Calculated properties

As4Mg2PbSi (space group I-4) by HSE → min. optical phonon freq. at Γ (imag. as negative) 64.37 1/cm
Cu3Ir2Pt (space group P-6m2), under biaxial strain of +2.25% in the (0001) plane by GGA-PBEsol (remark: without LO-TO splitting) → highest-frequency Γ mode without LO–TO splitting 245 1/cm
LaOsSi3 (space group I4mm), under biaxial strain of -2% in the (001) plane by r²SCAN → min. optical phonon freq. at Γ (imag. as negative) 125.6 1/cm
Ba2CaRuS6 (space group I4/m) by HSE (remark: doubtful) → calculated energy gap 1.38 eV
C3NbSi2 (space group Imm2) by GGA-PBEsol → D(E) averaged from about 0.2 eV below to about 0.2 eV above EF 0.398 states/eV per atom, polycrystalline shear modulus in the Voigt-Reuss-Hill approximation 85.26 GPa, Young's modulus E in the Hill approximation 224.7 GPa, ν_VRH 0.318, polycrystalline longitudinal sound velocity 8.463 km/s, transverse acoustic velocity vT in polycrystalline form 4.372 km/s
LaYAg2 (space group Amm2) by r²SCAN → calculated energy gap 0.00 eV
Al2InS3 (space group C2/m) by r2SCAN+D3(BJ) → formation energy per atom -0.92 eV atom⁻¹
Si2Sn (space group Imma), under biaxial strain of -1.5% in the (001) plane by GFN1-xTB (tight binding) → strain energy 3.181 meV/atom, mean in-plane stress (negative in compression) -1.298 GPa
Al5P4Sb (space group Imm2) by LMBJ → electron band mass 0.37 mₑ
MgZnSSe (space group Pmm2), +2% biaxial strain in the (001) plane, other dimensions held by MS0 → calculated energy gap 2.62 eV
TaTi3Si4 (space group Pmm2) by vdW-DF3-opt2 (remark: doubtful: it includes the strain energy of another functional's geometry) → formation energy per atom -0.45 eV atom⁻¹
CdMgS5Zn3 (space group R3m), under biaxial strain of +2% in the (0001) plane by GGA-PBEsol → low-frequency dielectric constant 9.1
CdSSeZn (space group Cm) by r2SCAN+D3(BJ)-ATM → calculated energy gap 1.47 eV; vs observed: Cd0.5Zn0.5S0.5Se0.5 (wurtzite, P63mc): band gap = 2.43 eV (film, 300 K, optical transmission)
Cl6NaRbTe (space group P312) by PET-MAD-S 1.6 (machine-learned potential) → formation energy per atom -1.41 eV atom⁻¹
Al6As5Sb (space group Pmm2) by HSE → calculated minimum direct band gap 1.540 eV
Sc4Zr3TiIn4 (space group C2/m) by PBEsol+DMFT → largest local d moment surviving at long times in the paramagnet 1.256 μ_B, largest instantaneous d-shell magnetic moment 1.952 μ_B, quasiparticle mass enhancement factor m*/mb 1.455
Ag2SiTe4Zn (space group I-42m) by GGA-PBEsol → bulk modulus B 50 GPa
indium sulfide (space group C2/m), +3% biaxial strain in (001), no Poisson relaxation by r²SCAN → average distance from each atom to its closest neighbor 2.587 Å, distance from sulfur to the closest atom in its first coordination shell 2.580 Å, maximum first-shell S–neighbour separation r_max 2.895 Å
face-centered cubic gold, -0.75% uniaxial deformation along [111] by r²SCAN (remark: doubtful: the k-mesh, or the interpolation on it, may be too coarse) → mean strain normal to the load axis 0.397 %
N4WZr3 (space group Pmm2) by HSE → calculated energy gap 0.00 eV
AuV4 (space group I4/m) by r2SCAN+SOC → D(E) averaged from about 0.2 eV below to about 0.2 eV above EF 1.011 states/eV per atom
Ca2CsP2Rb (space group P4mm) by GGA-PBEsol → electron band mass 0.27 mₑ
AsBe4Na4P3 (space group I4mm) by r2SCAN+D3(BJ)-ATM → cell volume per atom 15.8 Å^3/atom
NaLaHfO4 (space group P4/nmm), on the lattice of NaLaTiO4 by GGA-PBEsol (remark: without LO-TO splitting) → highest-frequency Γ mode without LO–TO splitting 870 1/cm
WIrGe (space group F-43m) by r²SCAN → crystal density 14.41 g/cm³, average distance from each atom to its closest neighbor 2.560 Å, lattice constant a 5.913 Å, average distance from the W site to its 4 nearest neighbors 2.560 Å
Si2WZr (space group P21/m) by r²SCAN → total EPC strength λ 0.556, electronic mean free path ℓ at 300 K 5.890 nm
MgS3Zn2 (space group P63mc), at the lattice parameters of CdZn2S3 by HSE → calculated energy gap 3.34 eV
HgPb2S6Sn3 (space group Cm) by HSE → calculated energy gap 1.06 eV
AgGaSc (space group Cmcm) by r²SCAN → cell volume per atom 18.4 Å^3/atom
lead telluride (space group P63/mmc), -1.6% uniaxial deformation along [11-20] by HSE → min. optical phonon freq. at Γ (imag. as negative) -30.32 1/cm
B2 RuV, under biaxial strain of +1% in the (110) plane by PET-OMat-S (machine-learned potential) → cell volume per atom 13.7 Å^3/atom; vs observed: unstrained RuV (Pm-3m): volume = 13.50 Å³/atom (diffraction)
GaZn3 (space group R-3m) by r²SCAN → formation energy per atom 0.06 eV atom⁻¹